Computed values

With DFT-r2SCAN, we obtain for EuAsO₂I [P2₁/m] a computed least direct gap of 0.51 eV and a computed band gap with spin-orbit coupling of 0.29 eV. With DFT-HSE06, we obtain for WMoTeSe₃ [P3m1] a computed least direct gap of 1.05 eV, a computed band gap with spin-orbit coupling of 0.86 eV and a computed least direct gap with spin-orbit coupling of 0.86 eV. Calculations on Ba2MnTe2F2 [P-4m2] with DFT-HSE06 yield a computed least direct gap of 2.79 eV and a computed band gap with spin-orbit coupling of 2.65 eV. Calculations on BaRuTaO₆ [P312] with DFT-HSE06 yield a computed least direct gap of 2.87 eV. Calculations on Cs₃(SeO₄)₂ [C2] with DFT-HSE06 yield a computed least direct gap of 2.16 eV. With DFT-HSE06, we obtain for Rb₂MnVF₆ [Fm3̄m] a computed least direct gap of 3.91 eV. Calculations on Li₂MnIrO₆ [C2] with DFT-HSE06 yield a computed least direct gap of 1.96 eV. Calculations on Li2MgZrO4 [I-4m2] with DFT-HSE06 yield a computed least direct gap of 4.93 eV and a computed band gap with spin-orbit coupling of 4.71 eV. Calculations on AgBiVO5 [P-1] with DFT-HSE06 yield a computed least direct gap of 1.93 eV and a computed band gap with spin-orbit coupling of 1.85 eV. Calculations on ordered Mg₀.₅Zn₀.₅Te [Pmc2₁] with DFT-HSE06 yield a computed least direct gap of 2.59 eV, a computed band gap with spin-orbit coupling of 2.31 eV and a computed least direct gap with spin-orbit coupling of 2.31 eV. Calculations on GaCrO₃ [C2/c] with DFT-HSE06 yield a computed least direct gap of 4.76 eV. With DFT-HSE06, we obtain for BaCaHfSnO6 [F-43m] a computed least direct gap of 5.55 eV, a computed band gap with spin-orbit coupling of 5.55 eV and a computed least direct gap with spin-orbit coupling of 5.55 eV. With DFT-HSE06, we obtain for strontium dioxide (SrO₂) [C2/c] a computed least direct gap of 5.33 eV and a computed band gap with spin-orbit coupling of 5.18 eV. With DFT-HSE06, we obtain for zinc fluorogermanate (ZnGeF₆) [R3̄] a computed least direct gap of 7.31 eV and a computed band gap with spin-orbit coupling of 7.26 eV. Calculations on Pr₃GeO₅(PO₄) [P2₁/c] with DFT-HSE06 (remark: 4f levels left out) yield a computed least direct gap of 6.56 eV. With DFT-HSE06, we obtain for TlCeVCl₆ [P3̄1c] a computed least direct gap of 3.77 eV. Calculations on CuZnP₂O₇ [P2₁/c] with DFT-r2SCAN yield a computed least direct gap of 1.78 eV. With DFT-HSE06, we obtain for PbThF6 [P2/c] a computed least direct gap of 7.28 eV, a computed band gap with spin-orbit coupling of 6.57 eV and a computed least direct gap with spin-orbit coupling of 6.61 eV. With DFT-r2SCAN, we obtain for Sc₃O₄I [Cmcm] a computed least direct gap of 3.86 eV and a computed band gap with spin-orbit coupling of 3.62 eV. With DFT-HSE06, we obtain for CsKPtS₂ [Imm2] a computed least direct gap of 2.96 eV, a computed band gap with spin-orbit coupling of 2.37 eV and a computed least direct gap with spin-orbit coupling of 2.93 eV. With DFT-HSE06, we obtain for Sr2GaNbO6 [I4/m] a computed least direct gap of 4.96 eV and a computed band gap with spin-orbit coupling of 4.92 eV. When it is measured, the band gap is 3.8 eV (powder, diffuse reflectance). With DFT-r2SCAN, we obtain for Tl₂TiGe₃O₉ [P6₃/m] a computed least direct gap of 3.11 eV and a computed band gap with spin-orbit coupling of 3.05 eV. With DFT-HSE06, we obtain for AcSc(BO3)2 [R-3] a computed least direct gap of 6.82 eV, a computed band gap with spin-orbit coupling of 6.80 eV and a computed least direct gap with spin-orbit coupling of 6.80 eV. With DFT-HSE06, we obtain for double perovskite Ba₂TmNbO₆ (remark: 4f levels left out) a computed least direct gap of 4.50 eV.